DFT results

Formula  Space group  System  measured  Method  Remark  Result
SrPt$_{2}$Si  P6$_{2}$22, hexagonal  -  -  PET-OMAD-S (machine-learned potential)  -  volume 19.8 Å³/atom
Ta$_{2}$Mo$_{3}$ (101)  P4/mmm, tetragonal  12.5 Å film  -  HSE06  doubtful: it includes the strain energy of another functional's geometry  surface energy σ 3.59 J/m2
BaLaNO  R3m, rhombohedral  neutral barium-on-lanthanum antisite defect, 28-atom cell  -  r²SCAN  -  net magnetic moment of the simulation cell (spin only) 1 Bohr magnetons; maximum local spin moment 0.174 Bohr magnetons
L10 VIr  P4/mmm  Cd substituting for Ir, 1 in 16  -  r²SCAN  -  length of lattice vector a 2.744 Å; c 3.663 Å; avg. dopant–NN distance (12 neighbors) 2.775 Å; change in cell volume per atom 1.095 %
Ba2IrO4  P4/mmm  N substituting for O, 1 in 16  Ba2IrO4 (I4/mmm): band gap 0.11 eV (film, 295 K, optical absorption edge)  HISS  not the ground state  calculated maximum bandgap in the neighbourhood of the Fermi energy 2.634 eV; calculated E$_{gap}$ (HOMO-LUMO) 2.634 eV; net magnetic moment of the simulation cell (spin only) 9 Bohr magnetons; maximum local spin moment 1.496 Bohr magnetons
CaLaPTe (11$\bar{2}$0)  R3m, rhombohedral  15.1 Å film  -  HSE12  -  electron affinity (EA) 2.88 eV
ZrNb$_{3}$CN$_{3}$  P3m1, trigonal  neutral carbon vacancy, 32-atom cell, from the pure elements  -  r²SCAN  -  defect formation energy 1.58 eV
Zr2PS2  R-3m  Se substituting for S, 1 in 14  -  BEEF-vdW  -  N(E) within ~0.4 eV of E$_{F}$ 0.346 states/eV per atom
HgAl$_{2}$Po$_{4}$  I$\bar{4}$, tetragonal  -  -  r2SCAN+D3(BJ)  -  calculated maximum bandgap in the neighbourhood of the Fermi energy 0.605 eV; calculated E$_{gap}$ (HOMO-LUMO) 0.605 eV
ordered InP$_{0.5}$Sb$_{0.5}$ (001)  P2$_{1}$/m, monoclinic  10.8 Å film  -  r²SCAN  -  N(E) within ~0.2 eV of E$_{F}$ 0.362 states/eV per atom
InAl$_{4}$AsSb$_{4}$  Imm2, orthorhombic  -  -  HSE06  -  calculated bandgap 1.64 eV
InAl$_{4}$PSb$_{4}$ (100)  I$\bar{4}$, tetragonal  19.2 Å film  -  r2SCAN+D3(BJ)  doubtful: it includes the strain energy of another functional's geometry  surface energy σ 1.15 J/m2